Computed values

Crystal, Space group, Case, observed, Theory, Remark, Result
YRuSi, P4/nmm, -, -, PET-OMAD-S (machine-learned potential), -, shear modulus (Hill average) 53.37 GPa; Young's modulus (Hill average) 136.4 GPa; elastic constant C11 185.8 GPa; elastic constant C12 74.58 GPa; elastic constant C13 68.41 GPa; elastic constant C33 138.8 GPa
ordered Mg0.25Hg0.75Se0.5Te0.5, No. 35, "neutral Hg self-interstitial (Hg_i), pure-element reservoirs, 32-atom supercell", -, MS-PBEl, doubtful, defect formation energy 1.24 eV
HfS2Cl2, No. 12, "2D sheet, 1-layer", -, HSE06+D3, -, mean distance to the nearest neighbour 2.339 Å; height between the outermost atoms 3.941 Å; lattice constant a 6.365 Å; lattice constant b 11.73 Å
Rb4AuICl2, No. 10, "Te substitutional on Cl (Te_Cl) (site 2 of 2), 1-in-8 replacement", -, HSE06, -, substitution energy 3.19 eV
Sr4Mg3, No. 65, "Li substitutional on Mg (Li_Mg), 1-in-12 replacement", -, r2SCAN, -, density of states within about 0.4 eV of the Fermi level 1.022 states/eV per atom
Mg2NiAg, No. 225, -, -, LDA, -, density of states within about 0.4 eV of the Fermi level 0.400 states/eV per atom
silver aluminum oxide (AgAlO2), No. 33, "(100)-oriented surface, film 8.0 angstroms in thickness", -, MACE-MPA-0 (machine-learned potential), -, surface energy 0.96 J/m2
Ca2AuAg, Fm-3m, "Cu substituting for Au, 1 in 8", -, rMS-RPBEl, -, density of states within about 0.4 eV of the Fermi level 0.609 states/eV per atom
4H-silicon carbide, -, "Ti substitutional on Si (Ti_Si) (site 1 of 2), doped with 25% titanium", "undoped SiC (4H polytype, P63mc): band gap = 3.26 eV", B3PW91, -, calculated widest gap near the Fermi level 2.320 eV; calculated gap between filled and empty levels 2.320 eV
ordered CdS0.25Te0.75, No. 25, "Br substitutional on S (Br_S), 1-in-4 replacement", -, AM05, -, calculated widest gap near the Fermi level 0.472 eV; calculated gap between filled and empty levels 0.000 eV
Na3TeF, No. 221, -, -, HSE06, -, calculated band gap 3.12 eV
Cu5Sn, No. 155, -, -, HSE06, -, energy of formation -0.01 eV/atom